{"compound": "CuPt-ordered InP0.5As0.5", "method": "HISS", "theoretical Eg (direct) [eV]": 1.264}
{"compound": "AlB3N3As", "space_group": "Pm, No. 6", "method": "DFT-PBEsol", "cell volume per atom [Å^3/atom]": 10}
{"compound": "KPt2P2", "space_group": "I4/mmm, No. 139", "method": "rVV10", "cell volume per atom [Å^3/atom]": 22}
{"compound": "Sc2SbTe", "space_group": "P4/mmm, No. 123", "method": "PET-OMat-S (machine-learned potential)", "minimum optical phonon frequency ω_min at the Γ point (imaginary modes negative) [cm^-1]": 44.41}
{"compound": "LaAgAl6", "space_group": "P4/mmm, No. 123", "method": "r2SCAN-L", "cell volume per atom [Å^3/atom]": 20}
{"compound": "CaYNi2", "space_group": "P4/mmm, No. 123", "method": "DFT-PBEsol", "remark": "without LO-TO splitting", "top zone-centre optical mode [cm^-1]": 220}
{"compound": "Sn3SSe5", "space_group": "R3, No. 146", "method": "HSE06+D3(BJ)", "theoretical Eg (direct) [eV]": 1.618, "experimental value": "Sn3SSe5 (alloy, P-3m1): optical gap 1.41 eV (300 K, piezoreflectance)"}
{"compound": "Pb2MgSn2S5", "space_group": "R-3m, No. 166", "method": "DFT (LDA)", "ΔHf [eV/atom]": -0.7}
{"compound": "NbTaS3Te", "space_group": "P3m1, No. 156", "method": "rVV10", "cell volume per atom [Å^3/atom]": 22}
{"compound": "NiSnF6", "space_group": "R-3, No. 148", "system": "ε_[0001] = -3%, uniaxial", "method": "MACE-MPA-0 (machine-learned potential)", "remark": "without LO-TO splitting", "top zone-centre optical mode [cm^-1]": 601}
{"compound": "Ba2MgF6", "space_group": "I4/mmm, No. 139", "method": "OFR2", "cell volume per atom [Å^3/atom]": 14}
{"compound": "Cu2NiSiO4", "space_group": "P2/m, No. 10", "system": "ε_[001] = +1.6%, uniaxial", "method": "DFT-PBEsol", "largest on-site spin moment [μB]": 1.511, "strain energy [meV/atom]": 2.192, "uniaxial stress σ (positive in tension) [GPa]": 4.478}
{"compound": "Cd3HgZn2Te6", "space_group": "P3m1", "system": "at 1 GPa", "method": "DFT-PBEsol", "remark": "without LO-TO splitting", "top zone-centre optical mode [cm^-1]": 192}
{"compound": "Zr2TiN", "space_group": "Immm, No. 71", "method": "DFT-PBEsol", "intrinsic resistivity at 300 K [micro-ohm cm]": 32}
{"compound": "HgSc4Sb4S", "space_group": "R3m, No. 160", "method": "DFT-PBEsol", "remark": "doubtful", "directionally averaged hole effective mass (harmonic mean) [mₑ]": 1.050}
{"compound": "ScCuSe2", "space_group": "R-3m", "method": "PET-OMat-S (machine-learned potential)", "cell volume per atom [Å^3/atom]": 25}